First-principles data

crystal & symmetry & system & measured & theory & remark & result \\
\hline
LaFeGa$_5$ & P4/mmm, no. 123 & - & - & PBEsol+DMFT & not the ground state & max. long-lived d moment (PM state) 0.530 μ_B; instantaneous d-shell moment (maximum over sites) 1.832 μ_B; m*/m$_{band}$ 1.429 \\
K$_4$HClBr$_2$ & P2/m, no. 10 & +2.25% (001) biaxial strain & - & PET-MAD-S 1.6 (machine-learned potential) & - & energy difference ΔE with respect to the unstrained lattice 2.451 meV atom⁻¹; average in-plane stress (tensile positive) 0.509 GPa \\
FeNi$_5$ & P4/mmm, no. 123 & - & - & optB88-vdW & - & volume per atom 10.9 Å^3/atom \\
K2HfH6 & P-62m & +1.5% biaxial strain in the (0001) plane, other dimensions held & - & r2SCAN & - & computed band gap 4.24 eV \\
Mg$_4$AuIn & I422, no. 97 & - & - & PET-OMat-S (machine-learned potential) & - & bulk modulus K 50 GPa \\
HHgCl$_3$ & P-1, no. 2 & - & - & r2SCAN+D4 & - & computed band gap 3.43 eV \\
ScIn6GaN8 & P3m1 & - & - & PBEsol & - & G$_{VRH}$ 54.97 GPa; Hill Young's modulus E$_H$ 146.0 GPa; C11 221.4 GPa; C12 109.5 GPa; C13 95.17 GPa \\
In2CdTeSSe2 & P1, No. 1 & - & - & PBEsol & - & frequency of the highest optical mode at Γ in the computed cell 291.0 cm-1; enthalpy of mixing ΔH$_{mix}$ from the C2 end members CdIn$_2$S$_2$Se$_2$ and CdIn$_2$Te$_2$Se$_2$ 2.633 meV atom⁻¹; hole effective mass (harmonic mean over directions) 0.214 m_0 \\
Ba2BiTaO6 & R-3 & at 15 GPa & - & r2SCAN & - & unit cell dimension a 5.945 Å; c-axis lattice parameter 14.12 Å; density 8.767 g/cc; average nearest-neighbor distance 2.120 Å; smallest first-neighbour distance of tantalum 1.959 Å; longest Ta bond length in the first coordination shell 1.959 Å \\
FeCoSn$_2$Si$_2$ & C2, no. 5 & - & - & PBEsol & - & volume per atom 14.8 Å^3/atom \\
RbLiTeBr$_6$ & P312, no. 149 & - & - & PBEsol+D3 & doubtful: it relaxed to a cell whose proportions differ from the given one's by over 8% & CBM effective mass 0.75 m_0 \\
Ag2CdGeSe2Te2 & C2 & +0.5% uniaxial strain along [010] & - & HSE06 & - & computed minimum direct band gap 0.735 eV \\
1T-TaS$_2$ & - & (0001) biaxial strain, ε$_∥$ = +2.4%, ε$_⊥$ = 0 & - & HSE06+D3(BJ) & - & computed band gap 0.00 eV \\
CaY$_2$O$_4$ & Cmcm, no. 63 & - & - & r2SCAN+D3(BJ) & - & volume per atom 13.9 Å^3/atom \\
NaC & Immm, no. 71 & - & volume 18.05 Å³/atom (diffraction) & MACE-MPA-0 (machine-learned potential) & - & volume per atom 17.7 Å^3/atom \\
Ga$_5$AlP$_4$As$_2$ & P3m1, no. 156 & ε_[11-20] = -2%, uniaxial & - & r2SCAN & - & frequency of the lowest Γ-point optical mode (negative values denote imaginary frequencies) 44.34 cm-1 \\
rhombohedral NiF$_3$ & R-3c, no. 167 & - & - & HSE12s & - & largest local spin magnetic moment μ$_{spin}$ 1.256 μ_B \\
Na$_2$AgI$_3$ & Immm, no. 71 & - & - & PBEsol & - & bulk modulus K 23 GPa \\
CuAuSn & I4/mmm, no. 139 & ε_[110] = +1.5%, uniaxial & - & r2SCAN & without LO-TO splitting & highest phonon wavenumber at q = 0 (without LO–TO splitting) 173 cm-1 \\
LaAlGe & I4$_1$md, no. 109 & - & volume 23.23 Å³/atom (diffraction) & LDA & - & volume per atom 22.4 Å^3/atom \\
scheelite LuNbO$_4$ & I4$_1$/a, no. 88 & - & - & HSE06 & - & computed minimum direct band gap 5.449 eV; hole effective mass (harmonic mean over directions) 1.968 m_0 \\
CSi$_3$ & P-6m2, no. 187 & +2.25% (0001) biaxial strain & - & HSE06 & without LO-TO splitting & highest phonon wavenumber at q = 0 (without LO–TO splitting) 774 cm-1 \\
HfOsCoGa & F-43m, no. 216 & - & - & PBEsol & - & volume per atom 14.3 Å^3/atom \\
In2Ga2AlP5 & I-4m2 & - & - & PBEsol & - & frequency of the lowest Γ-point optical mode (negative values denote imaginary frequencies) 57.54 cm-1; mean electronic dielectric constant ε$_∞$ 10.38; direction-averaged lattice contribution to the thermal conductivity at 300 K 32.46 W/m-K; lattice thermal conductivity perpendicular to the c axis at 300 K 38.03 W/m-K; lattice thermal conductivity (κ$_{xx}$ + κ$_{yy}$ + κ$_{zz}$)/3 at 300 K with one isotope per element 32.94 W/m-K; long-wavelength refractive index n$_∞$ averaged over polarisation directions 3.222 \\
Mn$_3$Pb & P6$_3$/mmc, no. 194 & - & - & SevenNet-0 (machine-learned potential) & - & ΔH$_f$ 0.43 eV atom⁻¹ \\
Ca$_2$CdTeO$_6$ & R3, no. 146 & - & - & LDA & - & volume per atom 12.6 Å^3/atom \\
SnGe5N8 & F-43m & +1.6% biaxial strain in the (001) plane & - & LDA & - & computed minimum direct band gap 1.959 eV \\
ScInTe$_3$ & P2$_1$/m, no. 11 & - & - & optB88-vdW & - & ΔH$_f$ -0.89 eV atom⁻¹ \\
Sc3Sb2 & R-3m & - & - & HSE06 & - & frequency of the lowest Γ-point optical mode (negative values denote imaginary frequencies) 33.90 cm-1 \\
AuSiAs & R3m & +3% uniaxial strain along [11-20] & - & PBEsol & without LO-TO splitting & highest phonon wavenumber at q = 0 (without LO–TO splitting) 478 cm-1 \\
La3ScS & Pm-3m & - & - & r2SCAN & - & unit cell dimension a 5.580 Å; density 4.719 g/cc; average nearest-neighbor distance 3.021 Å \\
La$_2$Sc & Cmcm, no. 63 & - & - & SG4 & - & computed band gap 0.00 eV \\